Within Stillinger-Weber (force field), Cd4 Se1 Te3 (Cm) ((100) plane strained biaxially by -2.4%) is found to have a mean atomic volume of 31.3 A^3/atom.
Co2 Fe1 Te4 (C2/m) (under an applied pressure of 10 GPa) was studied in GGA-PBEsol, where its mean atomic volume equals 18.0 A^3/atom.
Ge3 Mo1 Si3 W2 (I4mm) ((001) plane strained biaxially by +2%) was studied in revTPSS, where its mean atomic volume equals 14.5 A^3/atom.
Within MS2, Cd1 Mg1 Se1 Te1 (Pmm2) is found to have a mean atomic volume of 30.6 A^3/atom.
Nb1 O4 V1 (Cmmm) (uniaxial strain ∥ [100]: -1.5%) was studied in MACE-MPA-0 (machine-learned potential), where its mean atomic volume equals 11.5 A^3/atom.
Within GGA-PBEsol, K2 Nb1 O6 Ta1 (R3m) is found to have a mean atomic volume of 12.7 A^3/atom.
tungsten disulfide (P6₃/mmc) ((0001) plane strained biaxially by +3.6%) was studied in vdW-DF-cx, where its mean atomic volume equals 18.8 A^3/atom. In experiments on unstrained WS2 (P63/mmc), the volume is 17.68 Å³/atom (diffraction).
CuAu-I ordered InGaAs₂ (P4̄m2) was studied in DFT-LDA, where its mean atomic volume equals 25.2 A^3/atom.